DFT results

Zn5S2Se3 (Imm2) by PBEsol+D3 -> mean atomic volume 21 Å³/atom
rhombohedral ordered In₀.₅Ga₀.₅S (R3m), under biaxial strain of -2% in the (0001) plane by r2SCAN+D3(BJ) -> mean atomic volume 23 Å³/atom
trigonal Sc₂GeSb₂Te₇ (P3̄m1) by rVV10 -> mean atomic volume 32 Å³/atom
trigonal LuInGa₂N₄ (P3m1) by WC -> mean atomic volume 14 Å³/atom
Ta2CN (P3m1) by PBEsol -> mean atomic volume 13 Å³/atom
tetragonal ditungsten boride (W₂B) (I4/mcm), uniaxially strained by +4.5% along [100] by SCAN+rVV10 -> mean atomic volume 12 Å³/atom; vs expt.: unstrained W2B (I4/mcm): volume 12.26 Å³/atom (diffraction)
AlB2-type zirconium diboride, under biaxial strain of -1% in the (101̄0) plane by HSE06 -> mean atomic volume 10 Å³/atom; vs expt.: unstrained ZrB2 (P6/mmm): volume 10.18 Å³/atom (diffraction)
trigonal Zn₂OSe (P3m1), under 1 GPa pressure by PBEsol -> mean atomic volume 17 Å³/atom